DFT results

cubic strontium titanium oxide in Pm3̄m, #221 | PBEsol | cell volume per atom: 11.8 A^3/atom; vs measured: volume = 11.91 Å³/atom (diffraction)
Hf4TiC2N3 in R3m | r2SCAN | calculated energy gap: 0.00 eV
Ba₂GaSbO₆ in P4/mmm, #123 | optB88-vdW | cell volume per atom: 13.7 A^3/atom
BaGeO₃ (barium metagermanate) in Amm2, #38 | PBE (remark: without LO-TO splitting) | highest-frequency Γ mode without LO–TO splitting: 680 cm^-1